Task: estimate the vdW-DF3-opt1 result for HfV₂SiC₄ (P3m1) (on the lattice of HfCr2SiC4).
Answer: DOS near E_F (about ±0.2 eV) 0.588 states/eV per atom

Q: What does OFR2 give for SrNiAuCd (R3m) (on the lattice of SrNiAuZn)?
A: The DOS near E_F (about ±0.2 eV) is 0.385 states/eV per atom and the avg. Fermi velocity v_F is 5.569 10⁵ m/s.

Q: What does DFT-PBEsol give for niobium monohydride (NbH) (Cccm)?
A: The DOS near E_F (about ±0.2 eV) is 0.283 states/eV per atom, the avg. Fermi velocity v_F is 6.293 10⁵ m/s, the shear modulus (VRH average) is 70.30 GPa, the aggregate Young's modulus Y (VRH) is 188.4 GPa, the Poisson's ratio (Voigt–Reuss–Hill average) is 0.340 and the polycrystalline longitudinal elastic wave velocity v_l is 6.130 km/s.

Q: What does hybrid DFT (HSE06) give for Ba₃Y intermetallic (P6̄m2)?
A: The DOS near E_F (about ±0.2 eV) is 1.520 states/eV per atom.

Task: estimate the DFT-PBEsol result for Hf₄InB₂P (P6̄m2).
Answer: DOS near E_F (about ±0.2 eV) 0.507 states/eV per atom, shear modulus (VRH average) 68.66 GPa, aggregate Young's modulus Y (VRH) 174.6 GPa, second-order elastic constant C11 194.9 GPa, second-order elastic constant C12 98.40 GPa and second-order elastic constant C13 77.78 GPa

Q: What does DFT (LDA) give for La2AuGe (Fm-3m) (on the lattice of La2ZnGe)?
A: The DOS near E_F (about ±0.2 eV) is 1.125 states/eV per atom and the avg. Fermi velocity v_F is 2.698 10⁵ m/s.

Task: estimate the OFR2 result for the titanium lithium antimonide Ti₂LiSb₃ (P4̄m2).
Answer: DOS near E_F (about ±0.2 eV) 0.639 states/eV per atom

Q: What does r²SCAN+D3(BJ) give for ordered Mo₀.₄W₀.₆C (Amm2)?
A: The DOS near E_F (about ±0.2 eV) is 0.163 states/eV per atom.

Task: estimate the HSE06+D3(BJ) result for NbBrCl (P3m1) (on the lattice of VBrCl) (remark: doubtful: a missing or small moment may come from starting with too little spin, or none).
Answer: DOS near E_F (about ±0.2 eV) 0.554 states/eV per atom and avg. Fermi velocity v_F 5.289 10⁵ m/s

Task: estimate the AM05 result for TiTa₂W₃ intermetallic (Amm2).
Answer: DOS near E_F (about ±0.2 eV) 0.944 states/eV per atom

Q: What does MS-PBEl give for Ta₅W intermetallic (P4/mmm)?
A: The DOS near E_F (about ±0.2 eV) is 1.119 states/eV per atom.

Task: estimate the DFT (r2SCAN) result for NbNi₂ intermetallic (Cmcm).
Answer: DOS near E_F (about ±0.2 eV) 0.549 states/eV per atom

Task: estimate the DFT (r2SCAN) result for WGa₂ intermetallic (Cmcm) (on the lattice of WAl2).
Answer: DOS near E_F (about ±0.2 eV) 0.221 states/eV per atom

Q: What does GAM give for the zirconium silicide ZrSi₇ (Fm3̄m) (remark: doubtful)?
A: The DOS near E_F (about ±0.2 eV) is 0.316 states/eV per atom.

Q: What does WC give for ordered BaZn₀.₅Cd₀.₅ (P4/mmm)?
A: The DOS near E_F (about ±0.2 eV) is 0.720 states/eV per atom and the avg. Fermi velocity v_F is 5.696 10⁵ m/s.

Q: What does r²SCAN+SOC give for CaZrIr₂ intermetallic (P4/mmm) (-4.5% biaxial strain in the (001) plane, other dimensions held)?
A: The DOS near E_F (about ±0.2 eV) is 0.310 states/eV per atom, the E_strained − E_unstrained is 83.50 meV/atom and the mean in-plane stress σ_∥ (positive = tensile) is -17.13 GPa.

Task: estimate the hybrid DFT (HSE06) result for NbMoSeTe₃ (P3m1) (+1.5% biaxial strain in the (0001) plane).
Answer: DOS near E_F (about ±0.2 eV) 0.144 states/eV per atom, spin polarization near the Fermi level -66.77 % and maximum site-projected spin moment 0.660 μ_B

Task: estimate the rev-vdW-DF2 result for Ti₃Cu₄ intermetallic (I4/mmm).
Answer: DOS near E_F (about ±0.2 eV) 0.537 states/eV per atom, spin polarization near the Fermi level 0.10 % and maximum site-projected spin moment 0.300 μ_B
Experiment gives it an ordered moment of 0.17 μB (single crystal, for Ti, 5 K, single-crystal neutron diffraction).

Q: What does MGGAC give for SrAgGa2Sn (Imm2)?
A: The DOS near E_F (about ±0.2 eV) is 0.311 states/eV per atom.

Task: estimate the DFT-PBEsol result for the lanthanum platinum carbide LaPtC₂ (Amm2).
Answer: DOS near E_F (about ±0.2 eV) 0.388 states/eV per atom, avg. Fermi velocity v_F 3.404 10⁵ m/s, shear modulus (VRH average) 77.82 GPa, aggregate Young's modulus Y (VRH) 199.1 GPa, ħω_p (directional average) 2.997 eV and product of resistivity and electron mean free path, averaged over directions 21.00 10⁻¹⁶ Ω m²

Task: estimate the BEEF-vdW result for InBiO2 (P63/mmc) (-3.6% biaxial strain in the (11-20) plane).
Answer: DOS near E_F (about ±0.2 eV) 0.153 states/eV per atom and mean in-plane stress σ_∥ (positive = tensile) -7.907 GPa

Task: estimate the hybrid DFT (HSE06) result for ordered Hf₀.₅Ti₀.₅Ru (Fm3̄m) (-1.2% biaxial strain in the (001) plane).
Answer: DOS near E_F (about ±0.2 eV) 0.163 states/eV per atom, avg. Fermi velocity v_F 5.112 10⁵ m/s, E_strained − E_unstrained 6.855 meV/atom and mean in-plane stress σ_∥ (positive = tensile) -6.186 GPa

Task: estimate the rVV10 result for IrClBr3 (Cc).
Answer: DOS near E_F (about ±0.2 eV) 1.043 states/eV per atom, spin polarization near the Fermi level -12.86 % and maximum site-projected spin moment 0.219 μ_B

Task: estimate the DFT (LDA) result for PtAu₂Zn₃ intermetallic (P4/mmm) (on the lattice of NiAu2Zn3).
Answer: DOS near E_F (about ±0.2 eV) 0.311 states/eV per atom

Task: estimate the vdW-DF2 result for the tungsten tantalum carbide W₃Ta₂C₅ (P6̄m2).
Answer: DOS near E_F (about ±0.2 eV) 0.464 states/eV per atom

Q: What does N12-SX give for La2InSi (Fm-3m)?
A: The DOS near E_F (about ±0.2 eV) is 0.615 states/eV per atom and the avg. Fermi velocity v_F is 5.390 10⁵ m/s.

Q: What does hybrid DFT (HSE06) give for CuGeP₂ (I4̄2d) (+1% biaxial strain in the (001) plane)?
A: The DOS near E_F (about ±0.2 eV) is 0.431 states/eV per atom, the E_strained − E_unstrained is 0.583 meV/atom and the mean in-plane stress σ_∥ (positive = tensile) is 0.742 GPa.

Q: What does vdW-DF3-opt2 give for La4Ag3Zn (P4/mmm) (at 8 GPa)?
A: The DOS near E_F (about ±0.2 eV) is 0.991 states/eV per atom.

Task: estimate the DFT (r2SCAN) result for the lutetium oxide Lu₄O (Pm3̄m).
Answer: DOS near E_F (about ±0.2 eV) 1.266 states/eV per atom

Task: estimate the OFR2 result for GeTa₃C₃Sn (Amm2).
Answer: DOS near E_F (about ±0.2 eV) 0.376 states/eV per atom

Task: estimate the DFT-PBEsol result for diamond cubic tin (+3% biaxial strain in the (001) plane).
Answer: DOS near E_F (about ±0.2 eV) 0.100 states/eV per atom, E_strained − E_unstrained 10.59 meV/atom and mean in-plane stress σ_∥ (positive = tensile) 1.601 GPa

Task: estimate the rSCAN result for MoAuAl intermetallic (I4mm).
Answer: DOS near E_F (about ±0.2 eV) 0.475 states/eV per atom and avg. Fermi velocity v_F 4.447 10⁵ m/s